AgIr₂Te₄ (silver iridium telluride) (P-3m1, no. 164) by r2SCAN+rVV10 -> volume 23.4 A^3/atom
NiAg₂TeO₆ (Imma, no. 74) by r2SCAN+U -> volume 12.5 A^3/atom
silicon (Imma, no. 74) by r2SCAN meta-GGA -> volume 20.5 A^3/atom; vs experiment: Si (Fd-3m): volume = 20.02 Å³/atom (diffraction)
PdGaAs (palladium gallium arsenide) (F-43m, no. 216) by r2SCAN meta-GGA -> volume 18.0 A^3/atom
CoIrSb6 (Pccm) by r2SCAN meta-GGA -> volume 24.3 A^3/atom
Ti₂IrCuGe₂ (titanium iridium copper germanide) (I-42d, no. 122) by HSE06 hybrid DFT -> volume 16.4 A^3/atom
intermetallic MnHg₂In₄Sn₂ (C2/m, no. 12) by r2SCAN meta-GGA -> volume 25.9 A^3/atom
LiMg2SbP (P3m1) by rev-vdW-DF2 -> volume 22.7 A^3/atom
Bi₆CdTe₄ (bismuth cadmium telluride) (P3m1, no. 156) by r2SCAN+rVV10 -> volume 34.0 A^3/atom
BiO2 (C2/c) by r2SCAN meta-GGA -> volume 14.3 A^3/atom; vs experiment: volume = 13.98 Å³/atom (diffraction)
intermetallic CsAu₅Ga₈ (Cmmm, no. 65) by r2SCAN+rVV10 -> volume 21.2 A^3/atom
La₂W₂O₉ (lanthanum tungsten oxide) (I2₁3, no. 199) by r2SCAN meta-GGA -> volume 13.0 A^3/atom; vs experiment: La2W2O9 (P-1): volume = 13.37 Å³/atom (293 K, diffraction)